Calculated properties

r²SCAN+rVV10 gives cubic RhPS [#198] a volume of 15.0 A^3/atom.

r²SCAN gives BaHgGe [P63/mmc] a computed band gap of 0.00 eV.

r²SCAN, from the optical spectrum predicts that tetragonal BaCu2As2 [#139] (wavelength: 633, thickness: 10) has an intraband plasma frequency of 4.11 eV.

Experiment gives CaSO4 (Cmcm) a highest zone-centre phonon of 1160 cm⁻¹ (Raman). r²SCAN predicts that anhydrite (calcium sulfate) (remark: without LO-TO splitting) has an ω_max(Γ) of 1152 cm⁻¹.

r²SCAN gives rhombohedral Be2Al4BC3 [#166] a volume of 10.5 A^3/atom.

r²SCAN gives trigonal MnCu2P2 [#164] a calculated density of 5.64 g/cc, an energy relative to competing phases of 67 meV/atom, a cohesive energy (E_coh) of 3.79 eV per atom and a total DOS at the Fermi energy of 0.33 per eV per atom.

r²SCAN+D4 predicts that orthorhombic BiO(IO3) (bismuth oxyiodate) [#29] has an εs of 29.4.

r²SCAN gives monoclinic NaAu(SH)2 [#5] a shear elastic modulus of 4 GPa and a Young's modulus of 12 GPa.